| Formula | Space group | Case | Theory | Remark | Result | experiment |
|---|---|---|---|---|---|---|
| hexagonal GaInO3 | P63/mmc, no. 194 | (0001) in-plane biaxial strain of +1% | HSE06@PBE | - | theoretical bandgap 3.03 eV | unstrained GaInO3 (β-Ga2O3 type, C2/m): band gap 3.3 eV (approximate) |
| Ni3PdGe2Si2 | Pm, no. 6 | - | r2SCAN | - | electronic DOS in a window of about ±0.2 eV centered on the Fermi energy 0.271 states/eV per atom | - |
| FeNiB2 | I-4m2 | +3.6% biaxial strain in the (100) plane, other dimensions held | PBE | - | magnetization M 0.34 μ_B/atom | - |
| Pt4S3Se3Te2 | Pm | - | LDA | - | electronic DOS in a window of about ±0.4 eV centered on the Fermi energy 0.264 states/eV per atom | - |
| SbNbO4 | Cmmm, no. 65 | at 12 GPa | LDA | - | min. optical phonon freq. at Γ (imag. as negative) -142.3 cm-1 | - |
| InScAl2N4 | P2/m, no. 10 | under uniaxial strain of +2.4% in the [001] direction | r2SCAN | doubtful | me* 0.58 mₑ | - |
| AlGa2InP4 | Cm, no. 8 | - | HSE06@PBE | - | theoretical bandgap 2.07 eV | - |
| PtNaGe3 | I4mm, no. 107 | - | PET-OMat-S (machine-learned potential) | - | formation enthalpy -0.28 eV atom⁻¹ | - |
| AuScC2 | P4/nmm, no. 129 | - | PBE | - | V/N 13.4 Å³/atom | - |
| Sn3Sb4 | P63/m | at 3 GPa | BLYP | - | theoretical bandgap 0.00 eV | - |
| ReWMo2O12 | Imm2 | - | PBEsol | - | electronic DOS in a window of about ±0.4 eV centered on the Fermi energy 0.133 states/eV per atom | - |
| Fe2VBP | Cmcm, no. 63 | - | PBE | - | maximum site-projected spin moment 1.220 μ_B | - |
| Li2TaSbO6 | P4/m | - | PET-OMAD-S (machine-learned potential) | - | Hill-averaged shear modulus GH 96.79 GPa; VRH Young's modulus 240.2 GPa; elastic tensor component C11 244.6 GPa; elastic tensor component C12 127.5 GPa; elastic tensor component C13 51.96 GPa; elastic tensor component C33 453.9 GPa | - |
| SnSi4C5 | I-4m2, no. 119 | - | PBEsol | doubtful | harmonic average of the effective mass of holes over crystal directions 0.528 mₑ | - |
| GeSc2Se2Te2 | I-4m2, no. 119 | +1.6% biaxial (001) strain at constant perpendicular cell length | r2SCAN | - | theoretical bandgap 0.48 eV | - |
| Cd6Se5Te | R3, no. 146 | - | LDA | - | me* 0.05 mₑ | - |
| NaSbBr2Cl2 | Pm, no. 6 | - | PBE0@PBE | - | theoretical minimum direct band gap 3.677 eV | - |
| Ga3AsSb2 | I-4m2, no. 119 | (001) in-plane biaxial strain of +1.5% | PBEsol | - | strain perpendicular to the (001) plane -1.463 % | - |
| LaSi2TaO8 | I-4m2, no. 119 | at 7.5 GPa | r2SCAN | without LO-TO splitting | highest optical phonon frequency at Γ 1097 cm-1 | - |
| FePI | Pmn21, no. 31 | - | PBEsol | - | V/N 17.4 Å³/atom | - |
| SnGe7 | P-43m, no. 215 | - | GFN1-xTB (tight binding) | without LO-TO splitting | highest optical phonon frequency at Γ 230 cm-1 | Ge0.875Sn0.125 (alloy, diamond cubic, biaxially strained, Fd-3m): highest zone-centre phonon 291.1 cm⁻¹ (film, 300 K, Raman spectroscopy) |
| MgCd3S4 | Pm | - | PET-OMat-S (machine-learned potential) | - | V/N 25.4 Å³/atom | - |
| SnPbO2 | P4mm, no. 99 | (001) in-plane biaxial strain of +3.6% | rev-vdW-DF2 | - | E_strain 18.54 meV atom⁻¹; mean in-plane normal stress in the tension-positive convention 4.237 GPa | - |
| Ni9NbTaTi | P4mm, no. 99 | - | MACE-MPA-0 (machine-learned potential) | without LO-TO splitting | highest optical phonon frequency at Γ 244 cm-1 | - |
| ZrHfPb2O6 | P4/mmm, no. 123 | - | LAK | doubtful: it includes the strain energy of another functional's geometry | formation enthalpy -2.83 eV atom⁻¹ | - |
| Nb3Hf3Si2 | R32, no. 155 | - | PBEsol | - | mass per unit volume 10.31 g cm⁻³; mean nearest-neighbour (NN) spacing 2.662 Å; a 7.340 Å; length of lattice vector c 9.015 Å; Hf-site bond length averaged over the 14 nearest neighbours 3.026 Å | - |
| ZnHg2S3 | P3m1, no. 156 | - | Stillinger-Weber (force field) | - | Hill-averaged shear modulus GH 27.35 GPa; VRH Young's modulus 73.80 GPa; elastic tensor component C11 123.0 GPa; elastic tensor component C12 62.02 GPa; elastic tensor component C13 59.90 GPa; elastic tensor component C33 125.8 GPa | - |
| CuAu-ordered Ga2AsSb | P-4m2, no. 115 | (001) in-plane biaxial strain of +1.2% | r2SCAN+SOC | doubtful: the gap is so narrow that the bands may be crossed or inverted | theoretical bandgap 0.05 eV | unstrained GaAs0.5Sb0.5 (alloy, F-43m): band gap 0.81 eV |
| TiFe | Pm-3m | - | PBE | - | V/N 12.9 Å³/atom | volume 13.18 Å³/atom (diffraction) |
| TiNbN2 | P-6m2, no. 187 | - | PBEsol | - | electronic DOS in a window of about ±0.2 eV centered on the Fermi energy 0.615 states/eV per atom; avg. Fermi velocity vF 2.442 10⁵ m/s | - |
| TiTaC2 | R-3m | - | PBEsol | - | mass per unit volume 10.02 g cm⁻³; mean nearest-neighbour (NN) spacing 2.182 Å; a 3.098 Å; length of lattice vector c 15.13 Å; Ta-site bond length averaged over the 6 nearest neighbours 2.201 Å | - |
| NbTa2VN4 | P3m1, no. 156 | at 6 GPa | PBE | - | V/N 12.2 Å³/atom | - |